Calculated properties

crystal  space group  system  expt.  method  remark  result
BaSnTi<sub>2</sub>O<sub>6</sub>  Pmm2  -  -  PBEsol+U  doubtful  effective mass of electrons 0.88 mₑ
ordered Hg<sub>0.5</sub>Mg<sub>0.5</sub>S  P3m1  -  -  PBE0@PBE  -  computed direct gap E<sub>g</sub>,dir 2.359 eV
PdNi<sub>3</sub>GeSi<sub>3</sub>  Pm  -  -  PBE  -  ΔH<sub>f</sub> -0.43 eV/atom
MgZnSi<sub>2</sub>N<sub>4</sub>  P2<sub>1</sub>  uniaxial [001] strain of -1.5%  -  MACE-MPA-0 (machine-learned potential)  -  strain energy per atom 1.893 meV/atom; applied uniaxial stress (σ > 0 for tension) -3.780 GPa
MgFeO2  C2/m  -  -  r²SCAN+rVV10  not the ground state  net magnetic moment μ 0.00 μB per atom
ordered Mg<sub>0.5</sub>Cd<sub>0.5</sub>Cl<sub>2</sub>  -  free-standing 2D crystal  -  PBEsol  -  CBM depth below vacuum 3.87 eV
Eu<sub>2</sub>Rh<sub>3</sub>Ag<sub>7</sub>  P2/m  -  -  PBE+U  -  max. atomic spin moment m<sub>s</sub> 6.730 Bohr magnetons
PtPdSi2  P21/m  -  -  MS2  -  electronic DOS in a window of about ±0.2 eV centered on the Fermi energy 0.243 states/eV per atom
wurtzite CdTe  P63mc  +1.5% uniaxial strain along [1-100], other dimensions held  unstrained CdTe (F-43m): highest zone-centre phonon 141 cm⁻¹ (Raman scattering)  PET-OMat-S+D3(BJ) (machine-learned potential)  without LO-TO splitting  highest optical phonon frequency at Γ 145 1/cm
WAs2  P63/mmc  -  -  PBE  -  ΔH<sub>f</sub> 0.05 eV/atom
NbMo3C2N2  P3m1  +1.6% uniaxial strain along [11-20]  -  PBEsol  -  volume 10.4 Å3/atom
ordered Cd<sub>0.5</sub>Zn<sub>0.5</sub>Te  P3m1  -  -  PBE  -  volume 32.8 Å3/atom
ordered HgS<sub>0.5</sub>Se<sub>0.5</sub>  Cc  -  -  PBEsol  -  total-energy difference E − E(ordered Pmc21) 2.377 meV/atom
HfNi<sub>2</sub>Si<sub>2</sub>  I4/mmm  biaxially strained by +2% in the (001) plane, cell otherwise fixed  -  PBEsol  -  average distance from each atom to its closest neighbor 2.394 Å; min. Ni–1NN distance 2.263 Å; longest Ni bond length in the first coordination shell 2.263 Å
Mn<sub>2</sub>ZnCoGe<sub>2</sub>  P-6m2  -  -  r2SCAN  -  electronic DOS in a window of about ±0.2 eV centered on the Fermi energy 0.524 states/eV per atom; spin polarization ratio near the Fermi energy -18.87 %; max. atomic spin moment m<sub>s</sub> 3.348 Bohr magnetons
NbTi2Mo3N6  P3m1  -  -  PBEsol  -  electronic DOS in a window of about ±0.4 eV centered on the Fermi energy 0.521 states/eV per atom
Sn<sub>2</sub>Si<sub>4</sub>C<sub>3</sub>Ge<sub>3</sub>  P3m1  (0001) plane strained biaxially by +1.2%  -  rev-vdW-DF2  -  volume 17.8 Å3/atom
CdZn3S3Se  R3m  -  -  GW (G₀W₀@PBE)  -  computed VBM–CBM gap 2.42 eV
Hf6TiC7  R-3m  -  -  SevenNet-0 (machine-learned potential)  -  ΔH<sub>f</sub> -0.97 eV/atom
ordered Mo<sub>0.5</sub>W<sub>0.5</sub>B<sub>4</sub>  C2/m  uniaxial [001] strain of -1.2%  -  PBEsol  -  electronic DOS in a window of about ±0.2 eV centered on the Fermi energy 0.092 states/eV per atom; strain energy per atom 2.479 meV/atom; applied uniaxial stress (σ > 0 for tension) -7.864 GPa
AgCrZrS<sub>4</sub>  P2/m  -  -  PBE  -  max. atomic spin moment m<sub>s</sub> 3.107 Bohr magnetons
SbNbSe<sub>4</sub>  -  free-standing 2D crystal, under an in-plane biaxial strain of +3%  -  PBE  -  computed VBM–CBM gap 0.00 eV
Pb2ZrRuO6  P4mm  -  -  PBE  -  density 8.486 g cm⁻³; average distance from each atom to its closest neighbor 2.134 Å; unit-cell edge length a 5.790 Å; c-axis length 4.102 Å; first-shell ⟨d⟩ at the Ru site 1.999 Å
K  Im-3m  -  -  PBE  -  electronic DOS in a window of about ±0.2 eV centered on the Fermi energy 0.749 states/eV per atom; avg. Fermi velocity v<sub>F</sub> 8.261 10⁵ m/s